Mg2(PO4)(OH)·3H2O (P21/c): theory against experiment

Volume. Calculations give 8.51 Å³/atom with r²SCAN. In the lab it is 8.60 Å³/atom (293 K, diffraction).